First-principles data

YNbO$_{4}$ (space group P2/c, No. 13), started as P2/c by HSE06@PBE -> theoretical band gap 5.39 eV; vs experimental value: YNbO4 (C2/c): band gap = 4.1 eV (powder, absorption edge and luminescence excitation)
double perovskite Cs$_{2}$NaYCl$_{6}$ by optB88-vdW -> cell volume per atom 30.5 Å³ per atom; vs experimental value: volume = 30.97 Å³/atom (diffraction)
ScPb$_{2}$BiO$_{6}$ (space group Fm$\bar{3}$m, No. 225) by r2SCAN -> cell volume per atom 14.1 Å³ per atom
CdTiO$_{3}$ (space group Imma, No. 74), on the lattice of ZnTiO3 by PBEsol -> hole effective mass (harmonic mean over directions) 1.575 mₑ